Simulation summary

compound	symmetry	case	measured	functional	remark	result
Pd6Ag5Sn	P2/m, #10	neutral Pd antisite on the Ag site (PdAg) (next to 4 Ag and 8 Pd), calculated in a cell of 24 atoms	-	r2SCAN+D3(BJ)	-	density of states within about 0.4 eV of the Fermi level 0.335 states/eV per atom
Ca3UO6	R-3, #148	neutral U-site vacancy (VU) (site 1 of 2), calculated in a cell of 40 atoms	-	DFT (PBEsol)	-	net spin moment of the cell 6 μB; largest spin moment on one atom 0.887 μB
VMnAl2	F-43m, #216	(110) surface, slab thickness = 16.6 Å	-	DFT (r2SCAN)	doubtful	work function 4.48 eV
CaIn2SnBi2	Pmc21	-	-	DFT (PBEsol)	-	energy of formation -0.24 eV per atom
La4Fe2AlGaC2	I4/mmm	-	-	r2SCAN+rVV10	-	energy of formation -0.22 eV per atom
Zr2VSe6	R-3, #148	-	-	DFT (PBEsol)	-	theoretical band gap 0.00 eV
zinc-blende BeSe	F-43m	P substituting for Be, 1 in 27	-	TM	doubtful: it includes the strain energy of another functional's geometry	substitution energy 5.16 eV
Y2CuAl3	P6_3/mmc, #194	(10-10) surface, slab thickness = 9.5 Å	-	DFT (r2SCAN)	-	density of states within about 0.2 eV of the Fermi level 0.687 states/eV per atom
GaGe2Sb	I-42d, #122	(110) surface, slab thickness = 10.4 Å	-	DFT (r2SCAN)	-	surface energy 0.80 J/m²
ZrTi4Fe5	P4/mmm, #123	(110) surface, slab thickness = 4.2 Å	-	EAM (force field)	-	surface energy 1.94 J/m²
PdAu6In2	C2/m, #12	(100) surface, slab thickness = 8.9 Å	-	DFT-LDA	doubtful	density of states within about 0.2 eV of the Fermi level 0.287 states/eV per atom
In2S3	R-3c	-	volume 21.83 Å³/atom (diffraction)	optPBE-vdW	-	volume 23.2 Å³ per atom